Simulation summary

[PBE+U] AlZn₂Pd₂Eu [#191]: net spin moment = 0.40 μ_B/atom
[PBEsol] Hf₃SnO₈ [#71]: electron band mass = 0.50 m_0
[PBEsol] TiNaNBr [#160], +2% biaxial strain in the (11-20) plane: lattice strain perpendicular to the (112̄0) planes = -0.744 %
[GW (G₀W₀@LDA)] NaFeN [P63mc], -0.5% biaxial strain in the (10-10) plane: calculated E_g^dir = 0.700 eV
[PET-OMat-S (machine-learned potential)] CoFe₅B₆ [#38], +2.4% biaxial strain in the (100) plane: atomic volume = 8.2 Å³/atom
[PBEsol] PdNi [#221]: ρ_calc = 10.83 g/cm^3, ⟨d_NN⟩ = 2.543 Å, cell parameter a = 2.937 Å, average nearest-neighbor distance at the 8-coordinate Ni site = 2.543 Å
[PBE+D3(BJ)] TaW3S6Te2 [P-6m2]: E_form = -0.74 eV per atom
[PET-OMat-S (machine-learned potential)] ZnMnS₂ [#8]: B_0 = 62 GPa
[LDA] ScLiS₂ [#187]: modulus of rigidity (Hill average) = 16.43 GPa, aggregate Young's modulus Y (VRH) = 45.61 GPa
[PBE] rutile (titanium(IV) oxide), -2.4% uniaxial strain along [001], other dimensions held (remark: doubtful): electron band mass = 0.82 m_0; vs observed: unstrained TiO2 (anatase, I41/amd): electron mass 1 m_e (approximate)
[PBEsol] sodium tetrachloroindate (NaInCl₄) [#166] (remark: without LO-TO splitting): top zone-centre optical mode = 306 cm^-1
[PBEsol] NdBa₂SbO₆ [#148], -3.6% uniaxial strain along [0001] (remark: doubtful: the cell may not be fully relaxed): atomic volume = 15.3 Å³/atom; vs observed: unstrained NdBa2SbO6 (Fm-3m): volume 15.59 Å³/atom (diffraction)
[PBE+D3(BJ)] PtHfS₂Se₂ [#6]: B_0 = 42 GPa
[HSE06@PBE] CdYCsSe₃ [#63]: calculated E_g^dir = 3.067 eV; vs observed: optical gap 2.54 eV (for light along the 11.1 Å axis, at an unstated temperature, by optical absorption, on a single crystal)
[GFN1-xTB (tight binding)] B₅N₂As₃ [#44], at 16 GPa: calculated energy band gap = 1.18 eV
[MACE-MPA-0 (machine-learned potential)] IrNiSi [Amm2]: modulus of rigidity (Hill average) = 50.06 GPa, aggregate Young's modulus Y (VRH) = 139.2 GPa